{"formula": "LaOs2Zn2C", "sg": "P4/mmm", "xc": "BLYP", "remark": "doubtful: it includes the strain energy of another functional's geometry", "formation energy [eV/atom]": -0.3}
{"formula": "CO2", "sg": "P42/mnm", "xc": "vdW-DF", "mean electron effective mass [m_e]": 1.61}
{"formula": "ordered AmOBr0.5Cl0.5", "sg": "P4mm", "case": "+3% biaxial strain in the (100) plane, other dimensions held", "xc": "HSE06 hybrid DFT", "net magnetic moment [μB/atom]": 2.0}
{"formula": "LiYbO2", "sg": "R-3m", "xc": "HSEsol", "volume [Å³/atom]": 11}
{"formula": "EuPd5", "sg": "F-43m", "xc": "PET-OMat-S (machine-learned potential)", "volume [Å³/atom]": 18}
{"formula": "BaAu2BiSb", "sg": "P21/m", "xc": "PET-OMat-S (machine-learned potential)", "volume [Å³/atom]": 29}
{"formula": "Y6As5S", "sg": "C2/m", "xc": "LAK", "remark": "doubtful: it includes the strain energy of another functional's geometry", "formation energy [eV/atom]": -1.8}
{"formula": "zinc-blende BeS", "sg": "F-43m", "case": "+1.5% biaxial strain in the (111) plane", "xc": "SevenNet-0 (machine-learned potential)", "volume [Å³/atom]": 15}
{"formula": "HfCr4Al3", "sg": "P4/mmm", "xc": "rVV10", "lowest optical phonon at the zone centre (negative if imaginary) [cm⁻¹]": 96.92}
{"formula": "KMn2Cl7", "sg": "Cmmm", "xc": "DFT-LDA", "remark": "not the ground state", "largest spin moment on one atom [μB]": 3.701}
{"formula": "KBa2O6I", "sg": "R-3", "case": "+0.8% uniaxial strain along [11-20]", "xc": "SevenNet-l3i5 (machine-learned potential)", "remark": "doubtful: the cells may differ in a second way, such as a distortion that only some of them made, so their differences needn't come from the stated change", "energy relative to the unstrained cell [meV/atom]": -0.430, "uniaxial stress, positive in tension [GPa]": 0.248}
{"formula": "ordered CdCuP0.5As0.5", "sg": "P-6m2", "case": "on the lattice of Ca2Cu2PAs", "xc": "HSE06 hybrid DFT", "density of states within about 0.2 eV of the Fermi level [states/eV per atom]": 0.220}
{"formula": "InAlBAs3", "sg": "P3m1", "case": "P3m1 order with 50% unlike pairs", "xc": "HSE06 hybrid DFT", "calculated band gap [eV]": 0.5}
{"formula": "TiMnFePt", "sg": "F-43m", "case": "+2.25% biaxial strain in the (001) plane", "xc": "DFT (PBEsol)", "volume [Å³/atom]": 14}
{"formula": "delafossite CuGaO2", "sg": "R-3m", "case": "+1.12% shear strain between [1-100] and [0001]", "xc": "HSE06 hybrid DFT", "calculated smallest direct gap [eV]": 3.793, "energy relative to the unstrained cell [meV/atom]": 0.128, "shear stress [GPa]": 0.315, "experiment": "unstrained CuGaO2 (Pna21): band gap = 1.47 eV (powder, diffuse reflectance absorption edge)"}
{"formula": "CCl4", "sg": "C2/c", "case": "at 8 GPa", "xc": "rVV10", "volume [Å³/atom]": 18}